NiCo3Hf2Si4 [P-4m2] was studied in DFT-r2SCAN, where its elastic shear modulus equals 111.7 GPa and its Young's modulus E equals 282 GPa.

chalcopyrite BeGeN2 was studied in DFT-r2SCAN, where its computed band gap Eg equals 3.79 eV. Experiment gives BeGeN2 (Pmc21) a band gap of 4.9 eV (powder, diffuse reflectance).

Within r2SCAN+rVV10, RuCsO3F3 [R3] is found to have a ρ of 4.28 g/cc, an energy relative to the most stable decomposition products of 135 meV atom⁻¹ and an energy of cohesion of 3.94 eV per atom.

Fe2Mn4ZnO7 [C2/m] was studied in r2SCAN+U, where its ρ equals 5.70 g/cc and its energy relative to the most stable decomposition products equals 35 meV atom⁻¹.

Within DFT-r2SCAN, CoBa2SbO6 [I4/mmm] is found to have a magnetic moment of 0.00 Bohr magnetons per atom.

Within r2SCAN+U, MgV2O4 [Ama2] is found to have a ρ of 4.68 g/cc and an energy relative to the most stable decomposition products of 63 meV atom⁻¹. Experiment gives MgV2O4 (magnesiocoulsonite, Fd-3m) a density of 4.31 g/cm³.

Within r2SCAN+rVV10, SnO2 (tin dioxide) [P-3m1] is found to have a magnetic moment of 0.00 Bohr magnetons per atom.

RbMoO5PCl [P4/nmm] was studied in DFT-r2SCAN, where its magnetic moment equals 0.11 Bohr magnetons per atom.

Re2TiBa3O9 [Amm2] was studied in r2SCAN+U, where its ρ equals 8.28 g/cc.

PtPdTe4 [P-3m1] was studied in DFT-r2SCAN, where its ρ equals 8.84 g/cc, its energy relative to the most stable decomposition products equals 4 meV atom⁻¹, its energy of cohesion equals 3.52 eV per atom and its Fermi-level density of states equals 0.44 per eV per atom.

Within DFT-HSE06, CaSb2O4 [R-3m] is found to have a computed minimum direct band gap of 3.27 eV.

Within DFT-r2SCAN, OsCuSr2O6 [I4/m] is found to have a formation enthalpy of -1.97 eV per atom.

MnCoAc2O6 [C2/m] (transition: Curie) was studied in r2SCAN+U fit to orders, Monte Carlo, where its Curie temperature from exchange parameters fitted to energies of magnetic configurations equals 361 K.

Within r2SCAN+rVV10, Cu3Cs6Cl10 [Fmmm] (remark: the magnetic order is undecided) is found to have a magnetic moment of 0.05 Bohr magnetons per atom.

Bi4Pd3Nd3 [R3] was studied in DFT-r2SCAN, where its ρ equals 9.62 g/cc, its energy relative to the most stable decomposition products equals 48 meV atom⁻¹ and its Fermi-level density of states equals 0.04 per eV per atom.

Within DFT-r2SCAN, Ga2CoMn5 [Amm2] is found to have a ρ of 7.12 g/cc, an energy of cohesion of 3.49 eV per atom and a Fermi-level density of states of 0.60 per eV per atom.

CoFe2Mn [P4/mmm] was studied in DFT-r2SCAN, where its formation enthalpy equals -0.07 eV per atom.

ReNbLa2N6 [R3] was studied in DFT-r2SCAN, where its formation enthalpy equals -1.16 eV per atom.

AlAuCuMn [F-43m] was studied in DFT-r2SCAN, where its ρ equals 9.73 g/cc, its energy relative to the most stable decomposition products equals 42 meV atom⁻¹, its energy of cohesion equals 3.82 eV per atom and its Fermi-level density of states equals 0.34 per eV per atom.

Within r2SCAN+rVV10, CsHSO4 (cesium bisulfate) [P21] is found to have a formation enthalpy of -1.72 eV per atom. In experiments on CsHSO4 (P21/c), the formation enthalpy is -1158.1 kJ/mol (298 K).

Within DFT-r2SCAN, Li2CaC [P6/mmm] is found to have a formation enthalpy of 0.31 eV per atom.

Os5W2B4 [R-3m] was studied in DFT-PBE, where its ρ equals 17.34 g/cc, its energy relative to the most stable decomposition products equals 82 meV atom⁻¹, its energy of cohesion equals 7.76 eV per atom and its Fermi-level density of states equals 0.38 per eV per atom.

Within DFT-r2SCAN, KFeO2 [R-3m] is found to have a formation enthalpy of -1.62 eV per atom. When KFeO2 (Pbca) is measured, the formation enthalpy is -691 kJ/mol, or -1.79 eV/atom (298 K, thermochemical tables).

Within DFT-PBE, Zn4Na13As3 [P3m1] is found to have a computed band gap Eg of 0.00 eV.

Al3Cr4Sc2C3 [C2/m] was studied in DFT-r2SCAN, where its computed band gap Eg equals 0.00 eV.

Within r2SCAN+U, FeTlF6 [R-3] is found to have a formation enthalpy of -2.31 eV per atom.

MnVOF3 [Amm2] was studied in r2SCAN+rVV10, where its maximum local magnetic moment equals 4.06 Bohr magnetons, its net magnetization equals 0.49 T and its ferromagnetic stabilization energy relative to the lowest competing magnetic order equals 35.5 meV per magnetic atom.

Al4Ni4La8I3 [P-6m2] was studied in PBEsol, Reuss's bound at 300 K, where its Reuss-averaged bulk modulus at 300 K (PBEsol) equals 33 GPa.

Within DFT-r2SCAN, LaHf2TaO8 [P2] is found to have a magnetic moment of 0.00 Bohr magnetons per atom.

Within r2SCAN+U, In2Mn2O7 [Fd-3m] is found to have a magnetic moment of 0.55 Bohr magnetons per atom.

Fe4Sr4O11 [I4/mmm] was studied in DFT-r2SCAN, where its magnetic moment equals 0.00 Bohr magnetons per atom.

NaEuTiO4 [Cmcm] was studied in the Hubbard-I limit (on PBEsol, with multiplets scaled to measurement), where its valence-band-to-4f charge-transfer energy equals 3.39 eV and its rare-earth valence (Hubbard-I) equals 3.